DFT results

| Compound | Space group | Case | Functional | Remark | Volume per atom [Å3/atom] | experiment |
|---|---|---|---|---|---|---|
| Co3Ni2Si10 | C2/m | - | GFN1-xTB (tight binding) | - | 14.0 | - |
| ordered Ba0.5Sr0.5MoO3 | P4/mmm | +1% (110) biaxial strain | PET-OMat-S (machine-learned potential) | - | 13.9 | - |
| In5AlP4As2 | Cm | - | DFT (r2SCAN) | - | 25.6 | - |
| SiSb | Fm-3m | - | DFT-PBEsol | - | 21.8 | - |
| cobalt(II) selenide | P63/mmc | at p = 1.5 GPa | PET-OMat-S (machine-learned potential) | - | 14.5 | CoSe (P63/mmc) at ambient pressure: volume = 15.12 Å³/atom (diffraction) |
| RhCo4 | R-3m | uniaxial [0001] strain of +0.5% | PET-OMat-S (machine-learned potential) | - | 11.7 | - |
| MgO | Fm-3m | +0.75% uniaxial strain along [110] | DFT-PBE | - | 9.6 | unstrained MgO (Fm-3m): volume = 9.35 Å³/atom (300 K, diffraction) |
| KLiTaNbO6 | C2 | - | optB88-vdW | - | 13.8 | - |
| orthorhombic lanthanum scandate | - | - | DFT-PBEsol | - | 13.1 | volume = 13.31 Å³/atom (diffraction) |
| VRuNb2O8 | Immm | +1% (001) biaxial strain | MACE-MPA-0 (machine-learned potential) | - | 11.7 | - |
| HfSi5C6 | P3m1 | - | GFN1-xTB (tight binding) | - | 12.1 | - |
| 2H-Si0.5Ge0.5 | - | - | DFT-PBE | - | 22.0 | - |
| hexagonal boron nitride | - | - | PBE+D2 | - | 8.5 | volume = 9.04 Å³/atom (diffraction) |
| gallium phosphate | I-4 | - | DFT-PBEsol | - | 15.1 | GaPO4 (P3121): volume = 12.60 Å³/atom (173 K, diffraction) |
| Cr | Im-3m | - | DFT-PBE | - | 11.5 | volume = 11.99 Å³/atom (diffraction) |
| ordered Sc0.8Al0.2N | Immm | +4.5% (001) biaxial strain | DFT-PBEsol | - | 11.5 | - |
| ordered GaP0.75As0.25 | Cm | - | PET-OMat-S (machine-learned potential) | - | 21.6 | - |
| lithium niobate | C2/m | at p = 12 GPa | DFT-PBEsol | - | 10.3 | LiNbO3 (R3c) at ambient pressure: volume = 10.62 Å³/atom (293 K, diffraction) |
| ordered Sr0.5Ca0.5HfO3 | P4/mmm | - | PBE+U | - | 14.0 | - |
| aluminum | I4/mmm | - | DFT-PBEsol | doubtful | 18.3 | Al (Fm-3m): volume = 16.41 Å³/atom (diffraction) |
| Y3ScIn2N6 | Pmmm | - | DFT-PBEsol | - | 13.3 | - |
| TaWSe4 | P-6m2 | - | DFT (LDA) | - | 20.1 | - |
| WMoS4 | P-6m2 | - | DFT (LDA) | - | 16.9 | - |
| HfNb7N8 | Pmmm | - | PET-OMAD-S (machine-learned potential) | - | 10.6 | - |